HSE06 hybrid DFT gives a neutral O vacancy defect (site 1 of 2) in Mg2PtGaO6 [No. 146] (40-atom cell, chemical potentials of the pure elements) (remark: doubtful: it includes the strain energy of another functional's geometry) an energy of formation of 0.87 eV.

HISS gives a (11-20) slab of BaAgSi [No. 194] (8.7 Å thick layer) a vacuum work function of 3.18 eV.

r2SCAN meta-GGA gives a neutral Se vacancy defect in MnSe [No. 119] (32-site supercell) a net spin magnetisation per cell of 0.000 Bohr magnetons and a maximum local spin moment of 4.505 Bohr magnetons.

HSE06 hybrid DFT predicts that a (11-20) slab of RuTlF6 [No. 166] (15.5 Å thick layer) has a surface energy of 0.06 J/m2.

HSE06 hybrid DFT predicts that a neutral Cr vacancy defect in CrFe2GaC [No. 123] (30-site supercell) has an electronic density of states near the Fermi level (within about 0.4 eV) of 0.296 states/eV per atom, a spin polarization around the Fermi energy of -11.29 %, a net spin magnetisation per cell of 43.06 Bohr magnetons and a maximum local spin moment of 2.709 Bohr magnetons.

r2SCAN meta-GGA predicts that a neutral Sn vacancy defect (site 1 of 2) in PbSn4Te5 [No. 12] (30-atom cell, chemical potentials of the pure elements) has an energy of formation of 0.60 eV.

r2SCAN meta-GGA predicts that LiCaSb [No. 62] has an a-axis lattice constant of 7.661 angstrom, a length of lattice vector b of 4.634 angstrom and a c of 8.334 angstrom. When LiCaSb (Pnma) is measured, a = 7.643, b = 4.632, c = 8.292 Å (on the paper's own axes).

rev-vdW-DF2 predicts that Sb on the Ta site (site 1 of 2) in Ta3PbS6 [No. 193] (1 in every 12 substituted) has an electronic density of states near the Fermi level (within about 0.4 eV) of 0.319 states/eV per atom.